Q: What does r2SCAN+rVV10, averaged at 300 K give for Ba<sub>3</sub>PbS<sub>4</sub> in Pm-3m?
A: The average effective mass of holes is 0.31 m0.

Task: estimate the PBEsol result for Hf<sub>5</sub>Si<sub>3</sub> in I4/mcm.
Answer: compression modulus 147 GPa

Task: estimate the r2SCAN result for SrLaC<sub>4</sub> in I4<sub>1</sub>/amd.
Answer: mass density 4.28 g cm⁻³, cohesive energy of the solid 6.25 eV per atom and density of states at the Fermi energy 0.17 per eV per atom

Q: What does r2SCAN give for Mg<sub>2</sub>W<sub>3</sub>O<sub>8</sub> (10-12) in P6<sub>3</sub>mc (remark: may be polar)?
A: The surface energy per unit area is 1.8 J/m².

Task: estimate the r2SCAN result for K<sub>2</sub>Mg<sub>4</sub>SiAs<sub>2</sub> in I4/mmm.
Answer: V/N 25 Å³ per atom

Q: What does r2SCAN, from the optical spectrum give for Ti<sub>2</sub>Nb<sub>3</sub>W<sub>5</sub>Si<sub>8</sub>N<sub>22</sub> in P-6m2?
A: The conduction-electron plasma energy is 2.70 eV.

Task: estimate the r2SCAN+rVV10 result for Cd<sub>2</sub>GeTe<sub>4</sub> in I-4.
Answer: mass density 5.84 g cm⁻³, energy relative to competing phases 5 meV/atom and cohesive energy of the solid 2.70 eV per atom

Task: estimate the r2SCAN+U result for Cu2Pa4O11 in C2221.
Answer: mass density 7.47 g cm⁻³

Q: What does r2SCAN+rVV10 give for Mo<sub>2</sub>AsTe<sub>4</sub> in R-3m?
A: The formation enthalpy is -0.3 eV per atom.

Task: estimate the r2SCAN+rVV10 result for silver indium diselenide (AgInSe<sub>2</sub>) in R-3m.
Answer: V/N 22 Å³ per atom
Experimentally, AgInSe2 (I-42d) has a volume of 27.27 Å³/atom (diffraction).

Task: estimate the r2SCAN+rVV10 result for SnBi2 in P-3m1.
Answer: formation enthalpy 0.1 eV per atom

Q: What does r2SCAN+rVV10 give for Ba2GeP2N6 in C2221?
A: The formation enthalpy is -1.0 eV per atom.

Task: estimate the anisotropic Eliashberg theory in r2SCAN result for ScHfC<sub>2</sub> in R-3m.
Answer: anisotropic Eliashberg T<sub>c</sub> (r2SCAN) 1.5 K

Q: What does r2SCAN give for ScTc2SiC in Cmcm?
A: The compression modulus is 191 GPa.

Task: estimate the r2SCAN+D4 result for Pt<sub>7</sub>Te<sub>6</sub> in R-3m.
Answer: shear modulus G 25 GPa and Young's modulus 66 GPa

Task: estimate the r2SCAN result for Mg<sub>2</sub>VN<sub>3</sub> in C2/m.
Answer: formation enthalpy -1.0 eV per atom

Q: What does r2SCAN+rVV10 give for K6InP2 in I4/mcm?
A: The formation enthalpy is -0.3 eV per atom.

Task: estimate the r2SCAN+U result for Hf3V4O16 in P-1 (no spin).
Answer: V/N 11 Å³ per atom

Task: estimate the HSE06 result for β-LiAsSe<sub>2</sub>.
Answer: calculated bandgap 1.1 eV
As measured, it has an optical gap of 1.06 eV (at an unstated temperature).

Task: estimate the HSE06 result for CaRu2H6 in Pnma.
Answer: calculated bandgap 1.8 eV

Task: estimate the r2SCAN result for Hf<sub>3</sub>Ni<sub>3</sub>Sb<sub>4</sub> in I-43d.
Answer: calculated bandgap 0.7 eV

Task: estimate the r2SCAN result for AlBN<sub>2</sub> in I-42d.
Answer: formation enthalpy -1.2 eV per atom

Q: What does r2SCAN give for Y<sub>5</sub>As<sub>4</sub>Se in I4/m?
A: The calculated bandgap is 0.0 eV.

Q: What does r2SCAN give for Hg<sub>2</sub>CdS<sub>3</sub> in C2?
A: The formation enthalpy is -0.4 eV per atom.